{"formula": "tetragonal VFe8", "sg": "I4/mmm", "xc": "r2SCAN", "volume [Å³ per atom]": 11.8}
{"formula": "orthorhombic NiMnNp2S5", "sg": "Cmc2_1", "xc": "r2SCAN", "volume [Å³ per atom]": 19.4}
{"formula": "orthorhombic LuSeAt", "sg": "Pmmn", "xc": "r2SCAN+rVV10", "volume [Å³ per atom]": 34.9}
{"formula": "monoclinic Zr5Ni", "sg": "Cm", "xc": "r2SCAN", "volume [Å³ per atom]": 21.1}
{"formula": "cubic Sc2PdGe", "sg": "Fm-3m", "xc": "r2SCAN", "volume [Å³ per atom]": 18.3}
{"formula": "monoclinic Hf8MnNi2", "sg": "C2/m", "xc": "r2SCAN", "volume [Å³ per atom]": 18.9}
{"formula": "rhombohedral ordered Ba0.8Ca0.2Se", "sg": "R-3m", "xc": "r2SCAN+rVV10", "volume [Å³ per atom]": 33.9}
{"formula": "monoclinic Na2Pa2HfSe6", "sg": "C2/m", "xc": "r2SCAN+rVV10", "volume [Å³ per atom]": 26.3}
{"formula": "tetragonal Ir3Zn5", "sg": "I4/mmm", "xc": "r2SCAN", "volume [Å³ per atom]": 13.6}
{"formula": "tetragonal Nb2Ru3Al", "sg": "P4/mmm", "xc": "r2SCAN", "volume [Å³ per atom]": 15.0}
{"formula": "tetragonal ZnIn2Te4", "sg": "I-4", "xc": "r2SCAN+rVV10", "volume [Å³ per atom]": 33.4}
{"formula": "Rb4HgF6", "sg": "R-3c", "xc": "r2SCAN", "volume [Å³ per atom]": 20.3}
{"formula": "rhombohedral Mn3VBr8", "sg": "R-3m", "xc": "r2SCAN+U+rVV10", "volume [Å³ per atom]": 26.6}
{"formula": "Cu2V2O7", "sg": "P-1", "xc": "r2SCAN", "volume [Å³ per atom]": 12.1, "measured": "volume = 12.24 Å³/atom (diffraction)"}
{"formula": "Rb3VO3Se", "sg": "R3c", "xc": "r2SCAN+rVV10", "volume [Å³ per atom]": 24.5}
{"formula": "rhombohedral Cs3CaIn3I8", "sg": "R-3m", "xc": "r2SCAN+rVV10", "volume [Å³ per atom]": 50.1}